{"compound": "trigonal ZnCdMg₄O₆", "space_group": "P3̄m1", "method": "PET-OMat-S (machine-learned potential)", "shear modulus (VRH average) [GPa]": 74.04, "isotropic Young's modulus in the Voigt–Reuss–Hill (VRH) scheme [GPa]": 189.6, "elastic modulus C11 [GPa]": 261.1, "elastic modulus C12 [GPa]": 91.19, "elastic modulus C13 [GPa]": 75.14, "elastic modulus C33 [GPa]": 291.1}
{"compound": "orthorhombic SnCr₂Ge₃", "space_group": "Amm2", "method": "HSE06", "bulk modulus [GPa]": 148}
{"compound": "trigonal Ti₂Zr₃HfN₆", "space_group": "P3̄m1", "method": "r2SCAN", "cell volume per atom [Å^3/atom]": 11.1}
{"compound": "tetragonal ScLaAs", "space_group": "P4/nmm", "method": "HSE06", "average DOS within approximately ±0.2 eV of the Fermi level [states/eV per atom]": 0.772, "shear modulus (VRH average) [GPa]": 45.43, "isotropic Young's modulus in the Voigt–Reuss–Hill (VRH) scheme [GPa]": 112.6, "elastic modulus C11 [GPa]": 120.8, "elastic modulus C12 [GPa]": 60.60, "elastic modulus C13 [GPa]": 35.88}
{"compound": "AgTaW2Mo4", "space_group": "P4/mmm", "method": "EAM (force field)", "elastic modulus C44 [GPa]": 111.2, "Voigt-Reuss-Hill Poisson ratio ν_VRH": 0.311, "vL (polycrystal) [km/s]": 5.385, "S-wave velocity of the polycrystalline material [km/s]": 2.821, "Debye temperature from elastic constants [K]": 370.5}
{"compound": "B1 cadmium oxide", "method": "MS2", "cell volume per atom [Å^3/atom]": 13.0, "expt.": "volume = 12.95 Å³/atom (diffraction)"}
{"compound": "rhombohedral Nb₂B", "space_group": "R3̄m", "system": "at the lattice parameters of Zr₂B", "method": "PBEsol", "softest optical mode frequency at q = 0 (negative if unstable) [1/cm]": -85.44}
{"compound": "tetragonal NbTiHfC₃", "space_group": "I4mm", "method": "MS-PBEl", "ΔEf [eV atom⁻¹]": -0.82}
{"compound": "orthorhombic Ca₃BaSbTe₂Cl", "space_group": "Immm", "method": "r²SCAN+D4", "remark": "doubtful: it includes the strain energy of another functional's geometry", "E_mix (ref. Ba₄SbTe₂Cl and Ca₄SbTe₂Cl, both I4/mmm) [meV/atom]": 35.53}
{"compound": "Zn2HfSiO6", "space_group": "R3", "method": "r²SCAN+D3(BJ)-ATM", "softest optical mode frequency at q = 0 (negative if unstable) [1/cm]": 72.63, "direction-averaged optical dielectric constant": 4.140, "orientationally averaged refractive index in the long-wavelength limit": 2.035, "Δn (ne − no)": -0.032}
{"compound": "PoSe2", "space_group": "C2/m", "method": "r²SCAN+D3(BJ)", "cell volume per atom [Å^3/atom]": 29.3}
{"compound": "trigonal Cd₂Pd₂MgBa", "space_group": "P3̄m1", "method": "r2SCAN", "mass density [g/cc]": 6.854, "mean nearest-neighbour distance [Å]": 2.912, "lattice parameter a [Å]": 4.680, "c lattice constant [Å]": 7.655, "Cd-site bond length averaged over the 7 nearest neighbours [Å]": 2.855}
{"compound": "rhombohedral AgSiAs", "space_group": "R3m", "method": "PET-OMat-S (machine-learned potential)", "remark": "without LO-TO splitting", "highest optical phonon frequency at Γ [1/cm]": 437}
{"compound": "cubic CrBaO₃", "space_group": "Pm3̄m", "system": "at the lattice parameters of BaMoO₃", "method": "r2SCAN", "average DOS within approximately ±0.2 eV of the Fermi level [states/eV per atom]": 0.776, "spin polarization around the Fermi energy [%]": 100, "maximum local spin moment [μ_B]": 2.029}
{"compound": "orthorhombic Ca₂CdSbBi", "space_group": "Cmc2₁", "method": "r2SCAN", "harmonic average of the effective mass of holes over crystal directions [m₀]": 0.138}
{"compound": "tetragonal PtMo", "space_group": "P4/mmm", "method": "r2SCAN", "Debye temperature from elastic constants [K]": 413.8}
{"compound": "rhombohedral ZnCdMg₂S₄", "space_group": "R3m", "method": "PBEsol", "cell volume per atom [Å^3/atom]": 17.6}
{"compound": "monoclinic Ga₂AsP", "space_group": "Cm", "method": "PET-OMAD-S (machine-learned potential)", "shear modulus (VRH average) [GPa]": 40.60, "isotropic Young's modulus in the Voigt–Reuss–Hill (VRH) scheme [GPa]": 102.0, "highest phonon frequency at q = 0 for the cell used in the calculation [1/cm]": 343.0, "E_mix (ref. GaAs and GaP, both P63mc) [meV/atom]": 5.606, "Voigt-Reuss-Hill Poisson ratio ν_VRH": 0.257, "estimated Vickers hardness (empirical correlation) [GPa]": 6.131}
{"compound": "BaCa2ZnO4", "space_group": "Cmmm", "method": "WC", "remark": "doubtful: it includes the strain energy of another functional's geometry", "E_mix (ref. Ca₃ZnO₄ and Ba₃ZnO₄, both Cmmm) [meV/atom]": 42.26}
{"compound": "trigonal Al₅InAs₃Sb₃", "space_group": "P3m1", "method": "HSE06", "ΔEf [eV atom⁻¹]": -0.38}
{"compound": "orthorhombic AlPt₂Sc₃", "space_group": "Immm", "system": "-2% biaxial strain parallel to (001)", "method": "PBEsol", "remark": "without LO-TO splitting", "highest optical phonon frequency at Γ [1/cm]": 392}
{"compound": "IrPS", "space_group": "P213", "system": "+1.2% uniaxial strain along [001]", "method": "GW (G0W0@HSE06)", "theoretical bandgap energy [eV]": 2.50}
{"compound": "hexagonal BeRbP", "space_group": "P6̄m2", "method": "PBEsol", "remark": "doubtful", "static dielectric constant": 9.8}
{"compound": "rhombohedral AlScN₂", "space_group": "R3m", "system": "uniaxially strained by +3% along [0001]", "method": "PBEsol", "theoretical bandgap energy [eV]": 2.92}